At the r2SCAN+D3(BJ)-ATM level, C2ClNO (P-1) (at 1.5 GPa) shows a cell volume per atom of 15.3 Å³/atom.
According to vdW-DF-cx, LiZn2AlS4 (I-42m) (remark: doubtful: it includes the strain energy of another functional's geometry) has a heat of formation of -1.14 eV/atom.
At the DFT-HSE06 level, WRu4Al3 intermetallic (I4/mmm) (under uniaxial strain of -2.25% in the [100] direction, other dimensions fixed) shows a lowest optical-branch frequency at the BZ center (negative for an imaginary mode) of 148.6 cm⁻¹.
At the optB88-vdW level, InAl3PAs3 (Pmm2) (ε_[010] = -3%, uniaxial) shows a calculated band gap of 1.05 eV.
According to r2SCAN+D3(BJ)-ATM, VRhZn intermetallic (P4/nmm) ((001)-plane biaxial strain: -3%) has a cell volume per atom of 13.0 Å³/atom.
At the HISS level, AcLuS3 (Cmcm) (on the lattice of AcLuSe3) (remark: without LO-TO splitting) shows a highest-frequency Γ mode without LO–TO splitting of 293 cm⁻¹.
According to N12, CuHg2InTe4 (copper mercury indium telluride) (Cm) ((010)-plane biaxial strain: +3.6%) (remark: without LO-TO splitting) has a highest-frequency Γ mode without LO–TO splitting of 154 cm⁻¹.
At the DFT-HSE06 level, CaCuSiGe2 (I4mm) shows a calculated band gap of 0.00 eV.
At the DFT-PBEsol level, Ag2CdGeSe4 (I-4) shows a cell volume per atom of 25.7 Å³/atom.
According to DFT-HSE06, MgSc3Pd2 intermetallic (P4/mmm) has a cell volume per atom of 19.6 Å³/atom.
According to DFT (LDA), Sr2AsBr (R-3m) has a hole effective mass mh* harmonically averaged over directions of 0.519 mₑ.
At the DFT-r2SCAN level, Cr3N2 (chromium nitride) (R-3m) (ε_[1-100] = -1.6%, uniaxial) shows a lattice constant c of 21.55 Å, a ρ of 7.069 g cm⁻³, a mean NN distance of 1.959 Å, a minimum first-shell distance around N of 1.945 Å, a longest N bond length in the first coordination shell of 2.021 Å and a strain averaged over the two transverse directions of 0.358 %.
According to DFT-r2SCAN, InZrCu4 intermetallic (F-43m) has a heat of formation of -0.16 eV/atom.
According to PBEsol+D3, Al7GaP3As4Sb (Pm) has a hole effective mass mh* harmonically averaged over directions of 0.268 mₑ.
According to DD-r2SCANH+SOC, scheelite-type NaBiW2O8 (I-4) has a calculated lowest direct band-gap energy E_dir of 4.829 eV. Measurements on NaBiW2O8 (alloy, I41/a) find a band gap of 3.6 eV (10 K, optical transmission).
At the MS-PBEl level, MoCu4Al intermetallic (Cmmm) shows a D(E) averaged from about 0.2 eV below to about 0.2 eV above EF of 0.501 states/eV per atom.